Computed values

MgZn3O4 [No. 6], +1.5% uniaxial strain along [001] by DFT (PBEsol) => lattice constant a 5.169 Å, lattice constant b 3.236 Å, lattice constant c 5.694 Å, density 4.960 g/cm³, mean distance to the nearest neighbour 1.974 Å, shortest distance from O to its first shell of neighbours 1.963 Å
chalcopyrite MgSiAs2 [I-42d] by hybrid DFT (HSE06) => lattice constant a 5.911 Å, lattice constant c 10.68 Å, density 3.600 g/cm³, mean distance to the nearest neighbour 2.421 Å, shortest distance from Si to its first shell of neighbours 2.356 Å, longest distance from Si to its first shell of neighbours 2.356 Å; vs observed: a = 5.908, c = 10.6 Å
In3Te4 [No. 166], -3% uniaxial strain along [0001] by r²SCAN+D3(BJ) => lattice constant a 4.296 Å, lattice constant c 40.01 Å, density 6.661 g/cm³, mean distance to the nearest neighbour 2.933 Å, shortest distance from In to its first shell of neighbours 2.866 Å, longest distance from In to its first shell of neighbours 3.198 Å; vs observed: unstrained In3Te4 (hR7, R-3m): a = 4.27, c = 40.9 Å
Ti6RhCu [No. 139] by DFT (r2SCAN) => lattice constant a 4.285 Å, lattice constant c 13.73 Å, density 5.975 g/cm³, mean distance to the nearest neighbour 2.708 Å
SrLa2Te2F4 [No. 139], -1% uniaxial strain along [001] by hybrid DFT (HSE06) => lattice constant a 4.244 Å, lattice constant c 21.02 Å, density 6.110 g/cm³, mean distance to the nearest neighbour 2.715 Å, shortest distance from La to its first shell of neighbours 2.637 Å, longest distance from La to its first shell of neighbours 2.637 Å
Ni2AuSn4 [No. 166] by DFT (r2SCAN) => lattice constant a 4.241 Å, lattice constant c 26.62 Å, density 9.485 g/cm³, mean distance to the nearest neighbour 2.640 Å, shortest distance from Au to its first shell of neighbours 2.649 Å, longest distance from Au to its first shell of neighbours 2.868 Å; vs observed: a = 4.226 Å (diffraction)
GeSb2Te4 [No. 119] by DFT (r2SCAN) => lattice constant a 6.079 Å, lattice constant c 12.04 Å, density 6.169 g/cm³, mean distance to the nearest neighbour 3.008 Å; vs observed: GeSb2Te4 (stable, layered, R-3m): density 6.467 g/cm³ (calculated from lattice parameters)
Sc3Ga2Al3N8 [No. 35] by DFT (r2SCAN) => lattice constant a 6.481 Å, lattice constant b 6.490 Å, lattice constant c 9.232 Å, density 3.997 g/cm³, mean distance to the nearest neighbour 1.959 Å
GeSe2 [No. 122], +0.8% biaxial strain in the (001) plane by hybrid DFT (HSE06) => lattice constant a 6.059 Å, lattice constant c 9.444 Å, density 4.417 g/cm³, mean distance to the nearest neighbour 2.370 Å, shortest distance from Ge to its first shell of neighbours 2.370 Å, longest distance from Ge to its first shell of neighbours 2.370 Å; vs observed: unstrained GeSe2 (I-42d): a = 5.731, c = 9.691 Å (powder X-ray diffraction); unstrained GeSe2 (orthorhombic): density 4.345 g/cm³
UPt2In [No. 139], +2% biaxial strain in the (001) plane by DFT (PBEsol) => lattice constant a 4.855 Å, lattice constant c 6.592 Å, density 15.88 g/cm³, mean distance to the nearest neighbour 2.934 Å, shortest distance from U to its first shell of neighbours 2.934 Å, longest distance from U to its first shell of neighbours 2.934 Å
In4NAs3 [No. 156], +2% uniaxial strain along [0001] by DFT (r2SCAN) => lattice constant a 4.105 Å, lattice constant c 13.85 Å, density 5.733 g/cm³, mean distance to the nearest neighbour 2.467 Å, shortest distance from N to its first shell of neighbours 2.177 Å, longest distance from N to its first shell of neighbours 2.428 Å
Sn3Pt2S10 [No. 164] by r²SCAN+D3(BJ) => lattice constant a 3.611 Å, lattice constant c 27.97 Å, density 5.607 g/cm³, mean distance to the nearest neighbour 2.493 Å
MnCo2Zn3 [No. 65], -0.5% biaxial strain in the (001) plane by DFT (PBEsol) => lattice constant a 3.599 Å, lattice constant b 10.79 Å, lattice constant c 3.693 Å, density 8.543 g/cm³, mean distance to the nearest neighbour 2.534 Å, shortest distance from Co to its first shell of neighbours 2.543 Å
Sr2AlTaO6 [No. 123], started as P4/mmm (form 1) by hybrid DFT (HSE06) => lattice constant a 5.486 Å, lattice constant c 3.961 Å, density 6.676 g/cm³, mean distance to the nearest neighbour 2.103 Å, shortest distance from Al to another atom 1.925 Å
V2MoO8 [No. 35], -0.75% uniaxial strain along [100] by DFT (r2SCAN) => lattice constant a 3.628 Å, lattice constant b 19.25 Å, lattice constant c 4.090 Å, density 3.788 g/cm³, mean distance to the nearest neighbour 1.726 Å, shortest distance from Mo to its first shell of neighbours 1.700 Å; vs observed: V2MoO8 (Cmm2): a = 3.62, b = 19.4, c = 4.13 Å (diffraction, on the paper's own axes)
CaOF [No. 12] by hybrid DFT (HSE06) => lattice constant a 6.430 Å, lattice constant b 3.926 Å, lattice constant c 6.331 Å, density 3.150 g/cm³, mean distance to the nearest neighbour 2.051 Å, β of the conventional cell 97.94 °
C24H56BiI9N4 [No. 2], +1.5% uniaxial strain along [010] by hybrid DFT (HSE06) (remark: doubtful: the cell may not be fully relaxed) => lattice constant a 8.728 Å, lattice constant c 14.44 Å; vs observed: C24H56BiI9N4 (P-1): a = 8.535, b = 10.204, c = 14.076 Å (290 K, X-ray diffraction, on the paper's own axes)
Ru2PtPdNi4 [No. 25], +2% biaxial strain in the (010) plane by DFT (r2SCAN) => lattice constant a 3.756 Å, lattice constant b 3.654 Å, lattice constant c 7.401 Å, density 12.07 g/cm³, mean distance to the nearest neighbour 2.550 Å, shortest distance from Ni to its first shell of neighbours 2.495 Å
YPd6Sb [No. 123] by DFT (r2SCAN) => lattice constant a 5.710 Å, lattice constant c 4.097 Å, density 10.55 g/cm³, mean distance to the nearest neighbour 2.840 Å, shortest distance from Y to its first shell of neighbours 2.855 Å, longest distance from Y to its first shell of neighbours 2.892 Å
Sn2Si4C5Ge [No. 25], at 5 GPa by DFT (r2SCAN) => lattice constant a 3.303 Å, lattice constant b 10.14 Å, lattice constant c 4.695 Å, density 5.093 g/cm³, mean distance to the nearest neighbour 1.974 Å, shortest distance from Ge to its first shell of neighbours 2.221 Å
ZrTi2Si2 [No. 127], -1% uniaxial strain along [001] by DFT (r2SCAN) => lattice constant a 6.951 Å, lattice constant c 3.357 Å, density 4.979 g/cm³, mean distance to the nearest neighbour 2.566 Å, shortest distance from Zr to its first shell of neighbours 2.758 Å, longest distance from Zr to its first shell of neighbours 3.357 Å
Sn4S4SeTe3 [No. 156], +1% biaxial strain in the (0001) plane by r²SCAN+D3(BJ) => lattice constant a 3.877 Å, lattice constant c 25.02 Å, density 5.428 g/cm³, mean distance to the nearest neighbour 2.719 Å, shortest distance from Sn to its first shell of neighbours 2.628 Å, longest distance from Sn to its first shell of neighbours 2.894 Å
Sc5In4Ge [No. 123], -1.5% biaxial strain in the (110) plane by DFT (r2SCAN) => lattice constant a 3.204 Å, lattice constant c 20.70 Å, density 5.914 g/cm³, mean distance to the nearest neighbour 3.018 Å, shortest distance from Ge to its first shell of neighbours 2.863 Å, longest distance from Ge to its first shell of neighbours 3.204 Å
Ti2FeCo [No. 123] by DFT (PBEsol) => lattice constant a 2.925 Å, lattice constant c 5.849 Å, density 6.985 g/cm³, mean distance to the nearest neighbour 2.530 Å
TaW3C2N2 [No. 8], +1.6% uniaxial strain along [001] by DFT (r2SCAN) => lattice constant a 7.565 Å, lattice constant b 2.910 Å, lattice constant c 7.738 Å, density 15.40 g/cm³, mean distance to the nearest neighbour 2.189 Å, shortest distance from C to its first shell of neighbours 2.189 Å
BaAgF6 [R-3m] by DFT (r2SCAN) => lattice constant a 7.524 Å, lattice constant c 7.187 Å, density 5.078 g/cm³, mean distance to the nearest neighbour 2.088 Å
ScSH [No. 187] by DFT (PBEsol) => lattice constant a 3.466 Å, lattice constant c 3.463 Å, density 3.596 g/cm³, mean distance to the nearest neighbour 2.216 Å
FeN3O3Br [P63mc] by HSE06+D3 => lattice constant a 7.377 Å, lattice constant c 6.244 Å, density 2.548 g/cm³, mean distance to the nearest neighbour 1.365 Å, shortest distance from Fe to its first shell of neighbours 1.652 Å, longest distance from Fe to its first shell of neighbours 1.652 Å
FrNa2LiCu2P2 [C2/m], at 3 GPa by DFT (PBEsol) => lattice constant a 9.192 Å, lattice constant b 5.352 Å, lattice constant c 7.160 Å, density 4.726 g/cm³, mean distance to the nearest neighbour 2.585 Å, shortest distance from P to its first shell of neighbours 2.202 Å
TiN [No. 194], at 1.5 GPa by DFT (r2SCAN) => lattice constant a 2.968 Å, lattice constant c 5.143 Å, density 5.237 g/cm³, mean distance to the nearest neighbour 2.142 Å, mean distance from the Ti site to its 6 nearest neighbours 2.142 Å; vs observed: TiN (Fm-3m) at ambient pressure: density 5.43 g/cm³ (theoretical (fully dense) value)
Ni2Mo3O8 [No. 186] by DFT (r2SCAN) (remark: doubtful: this method may have relaxed the cell to another structure than the given one) => lattice constant a 5.755 Å, lattice constant c 10.12 Å, density 6.101 g/cm³, mean distance to the nearest neighbour 1.955 Å, shortest distance from O to its first shell of neighbours 1.857 Å, longest distance from O to its first shell of neighbours 2.151 Å; vs observed: a = 5.757, c = 9.88 Å (300 K, powder diffraction)
VCrRh10 [Imm2] by DFT (PBEsol) => lattice constant a 8.041 Å, lattice constant b 8.510 Å, lattice constant c 4.642 Å, density 11.83 g/cm³, mean distance to the nearest neighbour 2.621 Å